Calculated properties

BaSiAs<sub>2</sub>O<sub>8</sub> (C2/m, monoclinic) by DFT-PBEsol → formation energy -2.1 eV/atom
Ti<sub>4</sub>TaC<sub>5</sub> (I4/m, tetragonal), P = 10 GPa by GFN1-xTB (tight binding) → volume 9 Å³/atom
CdSbO2F (P21/m), -1% uniaxial strain along [010] by rev-vdW-DF2 → hole mass (harmonic mean over directions) 0.896 m_e, energy relative to the unstrained cell 0.452 meV/atom, uniaxial stress, positive in tension -0.927 GPa
Mn<sub>3</sub>CoNi<sub>4</sub> (I4/mmm, tetragonal) by SevenNet-0 (machine-learned potential) (remark: doubtful: it relaxed to a cell whose proportions differ from the given one's by over 8%) → volume 12 Å³/atom
Rh<sub>3</sub>CuZn<sub>4</sub> (Cmcm, orthorhombic) by DFT-PBEsol → density of states within about 0.4 eV of the Fermi level 0.338 states/eV per atom
Sc<sub>3</sub>GaO (C2/c, monoclinic) by BEEF-vdW (remark: doubtful: it includes the strain energy of another functional's geometry) → formation energy -1.4 eV/atom
Ca5Pb4Al (P4/mmm), at 1 GPa by DFT-HSE06 → theoretical band gap 0.0 eV
Ta<sub>3</sub>Au<sub>3</sub>Zn<sub>3</sub>Al<sub>2</sub>Ga (P-1, triclinic) by PET-OMat-S (machine-learned potential) → volume 16 Å³/atom
ordered W<sub>0.5</sub>Mo<sub>0.5</sub>S<sub>2</sub> (P-6m2, hexagonal) by rev-vdW-DF2 → elastic constant C33 52.72 GPa, elastic constant C44 17.23 GPa, Poisson's ratio (Hill average) 0.211
cyclododecasulfur (S), P = 6 GPa by HSE06+D3(BJ) → theoretical smallest direct gap 2.763 eV
Ti<sub>2</sub>TaCu<sub>6</sub> (P6/mmm, hexagonal) by PET-OMAD-S (machine-learned potential) → volume 13 Å³/atom
TiB (Pnma), +4.5% uniaxial strain along [100] by DFT-r2SCAN → volume 11 Å³/atom [observed: unstrained TiB (Pnma): volume = 10.67 Å³/atom (diffraction)]
InGa<sub>4</sub>As<sub>3</sub>Sb<sub>2</sub> (R3m, rhombohedral) by PET-OMat-S (machine-learned potential) → shear modulus (Hill average) 29.26 GPa, Young's modulus (Hill average) 73.43 GPa, elastic constant C11 93.27 GPa, elastic constant C12 30.98 GPa, elastic constant C13 24.33 GPa, elastic constant C33 103.2 GPa
MgTiCdGa (Pmmm), -0.5% biaxial strain in the (010) plane by DFT-r2SCAN → lattice constant a 3.960 Å, lattice constant b 4.106 Å, lattice constant c 4.331 Å, density 5.996 g/cm³, mean distance to the nearest neighbour 2.852 Å, shortest distance from Ti to its first shell of neighbours 2.852 Å
Mg5HgS4Se2 (P3m1), -3% biaxial strain in the (11-20) plane by DFT (LDA) → hole mass (harmonic mean over directions) 0.459 m_e
Hf<sub>3</sub>PtS<sub>2</sub>Se<sub>6</sub> (P2/m, monoclinic) by DFT (LDA) (remark: doubtful: the gap is so narrow that the bands may be crossed or inverted) → theoretical smallest direct gap 0.171 eV
PdNb<sub>2</sub>O<sub>6</sub> (C2/m, monoclinic) by DFT-r2SCAN → volume 13 Å³/atom
SrAl<sub>2</sub>ZrO<sub>6</sub> (R32, rhombohedral) by DFT-r2SCAN → electron effective mass 1.42 m_e
Mo2W7 (P-3m1) by BLYP → density of states within about 0.2 eV of the Fermi level 0.528 states/eV per atom
Pb5SnS3Te3 (P3m1) by GLLB-SC (remark: doubtful) → electron effective mass 0.17 m_e
Hf<sub>2</sub>TiCrN<sub>4</sub> (Imma, orthorhombic), Imma configuration, 46% heteroatomic pairs by DFT-PBEsol → magnetic moment 0.1 μB/atom
InAl<sub>2</sub>Sb<sub>3</sub> (Imm2, orthorhombic), shear strain of +1.5% between the [010] and [100] directions by MACE-MPA-0 (machine-learned potential) → energy relative to the unstrained cell 0.306 meV/atom, shear stress 0.206 GPa
Fe7Co2Al3 (C2/m) by DFT-HSE06 → density of states within about 0.4 eV of the Fermi level 0.312 states/eV per atom, spin polarisation near the Fermi level -24.32 %, largest spin moment on one atom 2.969 μB
Ag<sub>3</sub>PO<sub>4</sub> (P-43m, cubic) by MACE-MPA-0 (machine-learned potential) → formation energy -1.2 eV/atom [observed: Ag3PO4 (P-43n): formation enthalpy = -1005 kJ/mol (298 K)]